Computed values

With DFT-r2SCAN, we obtain for Ni3GaH (space group Pm-3m, no. 221) a formation energy per atom of -0.29 eV/atom.

Calculations on the (0001) surface of NaFeAlH6 (space group P312) (no spin) with r²SCAN+rVV10 yield an ionisation energy of 2.47 eV.

With DFT-r2SCAN, we obtain for MnCo3 (space group P4/mmm, no. 123) a formation energy per atom of -0.12 eV/atom.

With DFT-r2SCAN, we obtain for Sc2Cu3Sb3 (space group Imm2, no. 44) a bulk modulus B_0 of 83 GPa.

With DFT-r2SCAN, we obtain for Ag2GeTe3 (space group Cc, no. 9) a formation energy per atom of -0.09 eV/atom.

Calculations on calcite-type ScBO3 (temperature: 300) with DFT-r2SCAN yield a LTC in the direction of easiest heat flow at 300 K from the phonon Boltzmann equation at the r2SCAN level of 18.34 W m⁻¹ K⁻¹, an average lattice thermal conductivity κ_L at 300 K without isotope scattering (Boltzmann transport equation, r2SCAN) of 18.13 W m⁻¹ K⁻¹, a r2SCAN BTE 4ph share of heat-carrying phonon scattering at T = 300 K of 5.0 %, a phonon MFP at 50% of cumulative κ_L at 300 K from the Boltzmann transport equation with r2SCAN of 33.0 nm, an aa component of the lattice thermal conductivity tensor at 300 K (BTE with r2SCAN force constants) of 18.34 W m⁻¹ K⁻¹ and a b-axis lattice thermal conductivity at 300 K from the Boltzmann transport equation with r2SCAN of 18.34 W m⁻¹ K⁻¹. As measured, it has a thermal conductivity of 23 W/(m K) (along c, 300 K, absolute steady-state longitudinal heat flow).

With r²SCAN0, we obtain for Y4Al2O9 (space group P2_1/c, no. 14) a formation energy per atom of -3.76 eV/atom.

With r²SCAN+rVV10, we obtain for zincblende HgSe (space group F-43m, no. 216) a bulk modulus B_0 of 53 GPa. In experiments on it, the bulk modulus is 48.3 GPa.

With DFT-r2SCAN, we obtain for La3Ru4Ir4B6 (space group Fmmm, no. 69) an atomic volume of 14.1 Å3/atom.

Calculations on Mg2ZnSb2 (space group P3m1) with DFT-r2SCAN yield a formation energy per atom of -0.35 eV/atom.

With DFT-r2SCAN, we obtain for Cs8AuIn8Ga3 (space group R-3c, no. 167) a D_calc of 4.66 g/cm3, a ΔE vs. competing phases of 3 meV per atom and an energy of cohesion of 2.12 eV/atom.

With r²SCAN's bands fitted to HSE06's (with spin-orbit coupling), we obtain for AgInTe2 (space group R3m, no. 160) (temperature: 300, bands: hse06, doping: 20) a signed HSE06+SOC energy gap of the underlying bands (negative = overlap) of -0.01 eV.